Calculated properties

NdOCl (neodymium oxychloride) [P4/nmm], +1% [100] uniaxial strain by PBEsol => net magnetization 1.00 μB per atom
LiPO2 [P4mm] by PBE (remark: doubtful: it includes the strain energy of another functional's geometry) => formation enthalpy -1.30 eV atom⁻¹
MnZn3P2O9 [C2/m] by PBE+U => formation enthalpy -2.33 eV atom⁻¹
WMoO6 [Amm2], +3% [010] uniaxial strain by r2SCAN (remark: doubtful) => hole effective mass (harmonic mean over directions) 1.639 m_0
Mn2PtPd5 [P4/mmm], (110) biaxial strain, ε = +0.8% by PBEsol => near-Fermi-level density of states (DOS, window half-width ≈ 0.2 eV) 1.063 states/eV per atom, DOS spin polarization near EF 6.71 %, largest local magnetic moment (spin contribution) 3.829 Bohr magnetons, elastic strain energy 1.813 meV per atom, half-trace of the in-plane stress tensor (compression negative) 2.586 GPa
B-tantalum pentoxide, (010) biaxial strain, ε = +1.5% by PBEsol (remark: doubtful) => effective mass of electrons 2.18 m_0
Cd2WMoO8 [P2], +1.2% [001] uniaxial strain by MACE-MPA-0 (machine-learned potential) => elastic strain energy 0.738 meV per atom, applied uniaxial stress (σ > 0 for tension) 1.527 GPa
wurtzite aluminum arsenide, at the lattice parameters of GaAs by PBEsol => G_Hill 37.88 GPa, isotropic Young's modulus in the Voigt–Reuss–Hill (VRH) scheme 96.60 GPa, elastic stiffness coefficient c11 127.7 GPa, elastic stiffness coefficient c12 49.89 GPa, elastic stiffness coefficient c13 35.91 GPa [observed: unstrained AlAs (F-43m): shear modulus 42.4 GPa, Young's modulus 116 GPa]
L10 NiFe, (001) biaxial strain, ε = -2% by SevenNet-l3i5 (machine-learned potential) => atomic volume 11.1 A^3/atom [observed: unstrained NiFe (P4/mmm): volume 11.49 Å³/atom (diffraction)]
Li2TaNbO6 [C2] by SevenNet-l3i5+D3(BJ) (machine-learned potential) => formation enthalpy -2.56 eV atom⁻¹
SnO (tin monoxide) [Cmce] by r2SCAN+rVV10 => formation enthalpy -1.30 eV atom⁻¹ [observed: SnO (P4/nmm): formation enthalpy -280.7 kJ/mol (298 K)]
LiIrZn2 [Fm-3m] by PBEsol (remark: without LO-TO splitting) => top zone-centre optical mode 391 1/cm
Ca2PF [P-3m1] by HSE06@PBE => calculated E_gap 1.03 eV
NaZn2In2 [I4/mmm] by PET-OMat-S (machine-learned potential) => formation enthalpy -0.01 eV atom⁻¹
Zn6SSe5 [Cm] by Stillinger-Weber (force field) => lowest zone-center optical phonon frequency (negative if imaginary) 76.07 1/cm
NaNbS2 [P6_3/mmc], (10-10) biaxial strain, ε = -3% by PBE => hole effective mass (harmonic mean over directions) 0.617 m_0, elastic strain energy 18.58 meV per atom, half-trace of the in-plane stress tensor (compression negative) -5.502 GPa
TiSi2O6 [C222], external pressure of 2 GPa by HSEsol => calculated E_gap 6.09 eV
RuCoNi [P3m1], +3% biaxial (0001) strain at constant perpendicular cell length by PBE => near-Fermi-level density of states (DOS, window half-width ≈ 0.2 eV) 1.486 states/eV per atom, avg. Fermi velocity vF 2.844 10⁵ m/s, DOS spin polarization near EF -18.35 %, largest local magnetic moment (spin contribution) 1.517 Bohr magnetons
Hf6ZrN7 [C2/m], (001) biaxial strain, ε = +1.6% by PET-OMat-S (machine-learned potential) => elastic strain energy 8.525 meV per atom, half-trace of the in-plane stress tensor (compression negative) 7.156 GPa
Au2Ta2P3Cl3 [Amm2] by PBE => formation enthalpy -0.37 eV atom⁻¹
Ca2GeO4 [P21/c] by RPBE => effective mass of electrons 0.47 m_0
InAlN2 [P3m1], +1.5% biaxial (0001) strain at constant perpendicular cell length by HSE06@PBE => calculated E_gap 2.10 eV [observed: Al0.5In0.5N (alloy, wurtzite, P63mc): optical gap 2.56 eV (film, sputtered on sapphire, degenerate n-type 10^20-10^21 cm-3, Burstein-Moss shifted)]
SnPbZrTiO6 [Imm2], +2.4% biaxial (001) strain at constant perpendicular cell length by PBEsol (remark: doubtful) => effective mass of electrons 0.97 m_0
GeSi3C4 [Pmm2] by LDA => near-Fermi-level density of states (DOS, window half-width ≈ 0.2 eV) 0.184 states/eV per atom